CaWS4 [No. 13] by hybrid DFT (HSE06) → theoretical smallest direct gap 1.415 eV
C5H4N2O3S2 [No. 2], at 1 GPa by HSE06+D3 → theoretical smallest direct gap 3.352 eV
BaSrGeAs2 [No. 4], +1.5% biaxial strain in (001), no Poisson relaxation by hybrid DFT (HSE06) → theoretical smallest direct gap 1.280 eV
Rb3CoH6 [No. 225], at 3 GPa by DFT (PBEsol) → theoretical smallest direct gap 2.120 eV
Sn3Se2Te [No. 36] by hybrid DFT (HSE06) → theoretical smallest direct gap 0.636 eV
tetragonal bismuth oxide bromide, -4.5% biaxial strain in (001), no Poisson relaxation by GW (G₀W₀@PBE) → theoretical smallest direct gap 4.181 eV, median energy of the optical transitions 7.252 eV [expt.: unstrained BiOBr (P4/nmm): smallest direct gap = 3.0 eV (293 K, optical absorption)]
Pb2SnHf3O9 [No. 123] by DFT (PBEsol) → theoretical smallest direct gap 2.088 eV
YHfTaO6 [No. 163] by hybrid DFT (HSE06) → theoretical smallest direct gap 5.793 eV
Na2SeS [No. 186] by DFT (r2SCAN) → theoretical smallest direct gap 1.155 eV
CH5NO2 [No. 7], at 4 GPa by DFT-LDA → theoretical smallest direct gap 4.044 eV
wurtzite zinc sulphide, wurtzite-type initial configuration by TM → theoretical smallest direct gap 2.381 eV [expt.: band gap = 3.91 eV (2H, 2 K, gap at Gamma)]
Sr3SiO [No. 74], under biaxial strain of +0.5% in the (100) plane by hybrid DFT (HSE06) → theoretical smallest direct gap 0.623 eV, energy relative to the unstrained cell 0.396 meV/atom, mean in-plane stress, positive in tension 0.583 GPa [expt.: unstrained Sr3SiO (Pnma): band gap = 0.84 eV (powder, diffuse reflectance)]
Li2MoS4 [I-42m] by hybrid DFT (HSE06) → theoretical smallest direct gap 2.504 eV
Ca4Mg4Si3Ge [I4mm], +1.5% biaxial strain in the (001) plane, other dimensions held by hybrid DFT (HSE06) → theoretical smallest direct gap 0.505 eV, energy relative to the unstrained cell 4.185 meV/atom, mean in-plane stress, positive in tension 1.730 GPa
BiSeBr [P21/m], on the lattice of BiSeCl by r²SCAN+D3(BJ) → theoretical smallest direct gap 1.693 eV [expt.: BiSeBr (Pnma): smallest direct gap = 1.54 eV (film, room-temperature photoluminescence peak)]
BaIrRhO6 [No. 149], at 4 GPa by hybrid DFT (HSE06) (remark: doubtful) → theoretical smallest direct gap 0.547 eV